GGA-PBEsol run on Ga5As2Sb3 [Imm2, No. 44], on the lattice of In5As2Sb3 finished: computed Eg = 0.0 eV
DSH run on Al2S2IBr [Cm] finished: computed Eg = 4.0 eV
HSE run on Cs2CdSe2 [Ibam, No. 72] finished: computed Eg = 2.8 eV
AM05 run on Ta4GeSn3 [P-43m, No. 215] finished: computed Eg = 0.0 eV
HSE run on Al3P2Sb [I-4m2, No. 119], -1% biaxial strain in the (001) plane finished: computed Eg = 1.5 eV
LDA run on Ti7MnGe4 [C2/m, No. 12], +1.6% biaxial strain in the (001) plane, other dimensions held finished: computed Eg = 0.0 eV
HSE run on Ba2CoO3 [Immm, No. 71] (remark: doubtful) finished: computed Eg = 2.1 eV
LDA run on BaCa4Mg [P4/mmm, No. 123] finished: computed Eg = 0.0 eV
HSE run on CuAl [Pm-3m, No. 221] finished: computed Eg = 0.0 eV; vs expt.: CuAl (C2/m): band gap = 0 eV (metallic, no gap)
HSEsol run on Cs2PoI6 [I4/m], +1.5% biaxial strain in the (001) plane finished: computed Eg = 2.2 eV
GGA-PBEsol run on Ba4Zn2BiAsSb2 [Pm, No. 6] finished: computed Eg = 0.2 eV
LAK run on In2Al3As4Sb [R3m, No. 160], on the lattice of In2Al3P4Sb finished: computed Eg = 1.4 eV
r2SCANh run on Hg5S2Te3 [Imm2, No. 44], on the lattice of Cd5S2Te3 finished: computed Eg = 0.0 eV
DD-r2SCANH run on AlSc3O6 [R3, No. 146] finished: computed Eg = 7.3 eV
HSE run on Y2SiTe [I4_1/amd, No. 141], on the lattice of Y2SiSe finished: computed Eg = 0.0 eV
HSE run on SrNiTeO6 [P312, No. 149], +3.6% biaxial strain in the (0001) plane, other dimensions held finished: computed Eg = 2.9 eV
LDA run on HfPt2Ge3 [Pm] finished: computed Eg = 0.0 eV
evGW@r2SCAN run on ScInSe2 [P6_3/mmc, No. 194], +1% biaxial strain in the (0001) plane finished: computed Eg = 0.7 eV
HSE run on BaCuNiGa [R3m, No. 160], on the lattice of BaIrNiGa finished: computed Eg = 0.0 eV
HSE06+D3 run on TeCl3 [Cm, No. 8] finished: computed Eg = 3.6 eV
GGA-PBEsol run on Sc4SiSe3 [I4/mmm, No. 139], -1% uniaxial strain along [100] finished: computed Eg = 0.0 eV
HSE run on LaYGaZn [F-43m, No. 216] finished: computed Eg = 0.0 eV
HSE run on Zn6SeSTe4 [I222, No. 23], -0.8% biaxial strain in the (010) plane finished: computed Eg = 1.2 eV
HSE run on VFe4AlSi2 [R-3m, No. 166], -1.5% biaxial strain in the (10-10) plane finished: computed Eg = 1.4 eV
GGA-PBEsol run on AgCu [P4/mmm, No. 123] finished: computed Eg = 0.0 eV
BEEF-vdW run on BaCF [C2/m, No. 12], +2.4% biaxial strain in the (001) plane finished: computed Eg = 3.3 eV
r2SCAN0 run on K2InScS4 [P-3m1, No. 164] finished: computed Eg = 4.0 eV
MS-B86bl run on InGaP2 [C2/m, No. 12] finished: computed Eg = 0.0 eV; vs expt.: InGaP2 (alloy, F-43m): band gap = 1.9 eV (295 K)
HISS run on KAuC2 [P42/mmc], +1.2% biaxial strain in the (001) plane finished: computed Eg = 3.3 eV
rSCAN run on HfCu5Al [P4/mmm, No. 123] finished: computed Eg = 0.0 eV
GGA-PBEsol run on AlSb finished: computed Eg = 1.1 eV; vs expt.: band gap = 1.6 eV (300 K)
HSE run on alpha-PbO2-type GeO2 [Pbcn], +1.5% biaxial strain in the (001) plane finished: computed Eg = 3.8 eV; vs expt.: unstrained GeO2 (amorphous): optical gap = 5.63 eV